Computed values

When ordered WS0.5Se1.5 (No. 2) is calculated with rev-vdW-DF2, the V/N is 20.9 Å3/atom.

When Mo1 Ni3 Zn2 (No. 123) is calculated with r2SCAN+rVV10, the V/N is 11.9 Å3/atom.

We ran HSE06 on As2 Br1 C1 Cl1 Sr2 (No. 8) (-0.5% uniaxial strain parallel to [010]) and found that its V/N is 29.8 Å3/atom.

We ran mBEEF on Al1 As2 In2 Sb1 (No. 119) and found that its V/N is 28.4 Å3/atom.

We ran PET-MAD-S 1.6 (machine-learned potential) on Au3Cu2Ag (C2/m) and found that its V/N is 15.7 Å3/atom.

When Br1 Cd2 Cl1 F4 Rb2 (No. 107) (at 2 gigapascals) is calculated with MACE-MPA-0+D3(BJ) (machine-learned potential), the V/N is 21.6 Å3/atom.

We ran r2SCAN+D3(BJ)-ATM on ordered In0.5Ga0.5As0.75Sb0.25 (No. 156) (at 1 gigapascals) and found that its V/N is 26.4 Å3/atom.

When TlPF6 (R-3m) is calculated with LDA, the V/N is 13.0 Å3/atom. In experiments on TlPF6 (Pa-3), the volume is 15.64 Å³/atom (diffraction).

When Mg2SbH (P4/nmm) is calculated with r²SCAN, the V/N is 17.8 Å3/atom.

We ran optB88-vdW on Ag1 Al1 Ni1 Ti1 (No. 216) and found that its V/N is 14.7 Å3/atom.

We ran PBEsol on Nb4InGeN2 (P-6m2) and found that its V/N is 14.6 Å3/atom.

When Al2 Rh1 Ti1 (No. 139) (at 4.5 gigapascals) is calculated with r2SCAN-L, the V/N is 14.3 Å3/atom.

When ordered Mg0.75Zn0.25O (No. 47) (+2.4% (001) biaxial strain) is calculated with rigid-ion Morse (force field), the V/N is 9.7 Å3/atom.

We ran r²SCAN on Cd2 Mg1 S3 (No. 164) (+3% (0001) biaxial strain) and found that its V/N is 20.2 Å3/atom.

When ordered Mg0.5Zn0.5Te (No. 122) (+1% (110) biaxial strain) is calculated with r²SCAN, the V/N is 31.5 Å3/atom.

We ran PET-OMat-S (machine-learned potential) on ZrTa2W (P4/mmm) and found that its V/N is 18.9 Å3/atom.

When Ag2 Ca1 Pb2 Sc1 (No. 164) is calculated with PBEsol, the V/N is 23.5 Å3/atom.

We ran PET-OMAD-S (machine-learned potential) on Sr (Fm-3m) and found that its V/N is 52.0 Å3/atom. Measurements on it find a volume of 56.32 Å³/atom (diffraction).

We ran PBEsol on Ag1 Ga6 Zn1 (No. 123) and found that its V/N is 17.0 Å3/atom.

We ran r²SCAN on Mg1 Pd3 (No. 166) and found that its V/N is 15.2 Å3/atom.

When Ag1 Ba1 La1 S3 (No. 63) is calculated with PBEsol, the V/N is 25.1 Å3/atom.

We ran PET-MAD-S 1.6 (machine-learned potential) on ordered InGaGeTe0.5Se2.5 (No. 38) and found that its V/N is 23.8 Å3/atom.

When Zr2S3Te (P3m1) is calculated with LDA, the V/N is 22.8 Å3/atom.

We ran PBEsol on Al2CO (R-3m) (+2% biaxial strain in the (11-20) plane) and found that its V/N is 10.3 Å3/atom.

When Ba3 O2 S7 Sc2 Zr1 (No. 12) is calculated with MACE-MPA-0 (machine-learned potential), the V/N is 23.0 Å3/atom.

When Al1 Bi1 Ga1 P1 (No. 115) is calculated with PBEsol, the V/N is 25.5 Å3/atom.

When Nb3 Ta1 V1 (No. 8) is calculated with PBEsol, the V/N is 16.7 Å3/atom.

When Bi1 O3 Sc1 (No. 161) is calculated with rSCAN, the V/N is 13.7 Å3/atom. As measured, Bi1 O3 Sc1 (C2) has a volume of 13.73 Å³/atom (diffraction).

We ran HSE06 on ordered Mg0.5Cd0.25Zn0.25Se (No. 121) and found that its V/N is 26.1 Å3/atom.

We ran HSE06 on Cu1 Pd3 (No. 139) and found that its V/N is 14.3 Å3/atom.

We ran PET-OMAD-S (machine-learned potential) on Ca2GaAl (Cmcm) and found that its V/N is 24.0 Å3/atom.

We ran PBEsol on Ca1 P1 Rh1 (No. 187) and found that its V/N is 19.0 Å3/atom.